formula  space group  case  theory  remark  result  experiment
Ac₃H₃I₂ClBr₃  Cm  -  r²SCAN+D3(BJ)  -  lattice constant a 7.454 Å; lattice constant b 12.91 Å; lattice constant c 7.827 Å; density 5.633 g/cm³; mean distance to the nearest neighbour 2.839 Å; β of the conventional cell 108.2 °  -
ScMg₄Sr  F-43m  -  PET-OMat-S (machine-learned potential)  -  shear modulus (Hill average) 14.16 GPa; Young's modulus (Hill average) 37.15 GPa; elastic constant C11 47.62 GPa; elastic constant C12 25.50 GPa; elastic constant C44 16.71 GPa; Poisson's ratio (Hill average) 0.312  -
GaCd₂LiS₄  I-42m  -  PET-OMat-S (machine-learned potential)  -  shear modulus (Hill average) 19.75 GPa; Young's modulus (Hill average) 51.92 GPa; elastic constant C11 63.42 GPa; elastic constant C12 35.78 GPa; elastic constant C13 39.41 GPa; elastic constant C33 63.22 GPa  -
ordered Mo₁.₅W₁.₅Pt  C2  -  HSEsol  -  volume 15.2 Å³/atom  -
HfCa₂S₄  I4/mmm  -  HSE06  -  density 3.774 g/cm³; mean distance to the nearest neighbour 2.520 Å; lattice constant a 4.871 Å; lattice constant c 14.35 Å; mean distance from the Ca site to its 9 nearest neighbours 3.246 Å  -
Au₂AgY  P4/mmm  -  PET-OMAD-S (machine-learned potential)  without LO-TO splitting  highest zone-center phonon 154 cm-1  -
wurtzite CdS  -  -  r²SCAN+D3(BJ)-ATM  -  volume 25.1 Å³/atom  volume 25.12 Å³/atom (diffraction)
ordered Al₀.₈Ga₀.₂  I4/m  keeping the Al₄Si lattice  MACE-MPA-0 (machine-learned potential)  -  lowest optical phonon at the zone centre (negative if imaginary) 144.5 cm⁻¹  -
ReTi₂  P-3m1  -  LDA  -  density of states within about 0.2 eV of the Fermi level 1.045 states/eV per atom; mean Fermi velocity 3.049 10⁵ m/s  -
SrCuPtSn2  I-4m2  on the lattice of SrCuPtGe2  r2SCAN  -  density of states within about 0.2 eV of the Fermi level 0.412 states/eV per atom; Drude plasma energy (mean over directions) 5.915 eV; Drude plasma energy (in the basal plane) 5.695 eV; Drude plasma energy (along c) 6.331 eV; resistivity times mean free path, ρλ (mean over directions) 11.95 10⁻¹⁶ Ω m²; resistivity times mean free path, ρλ (in the basal plane) 12.28 10⁻¹⁶ Ω m²  -
ScFrO₂  I-42d  -  HSE06  -  formation energy -2.73 eV/atom  -
Bi₂Br₄ICl  Cm  -  rVV10  -  volume 36.4 Å³/atom  -
PSeCl  P3m1  -  MS0  -  electron effective mass 0.31 m_e  -
OsCsF₆  R-3  -  PBEsol  -  lowest optical phonon at the zone centre (negative if imaginary) 41.06 cm⁻¹  -
PdPtTa₂  Cmmm  under biaxial strain of +0.5% in the (001) plane  optB88-vdW  without LO-TO splitting  highest zone-center phonon 193 cm-1  -
Zn₂CdMgTeS₃  Cm  -  SevenNet-0+D3(BJ) (machine-learned potential)  -  shear modulus (Hill average) 15.54 GPa; Young's modulus (Hill average) 42.82 GPa; highest zone-centre vibration of the computed cell 304.9 cm⁻¹; energy of mixing from MgCdZn2S4 and MgCdZn2Te4 in the Cm structure 36.34 meV/atom; Poisson's ratio (Hill average) 0.378; longitudinal speed of sound in a polycrystal 4.274 km/s  -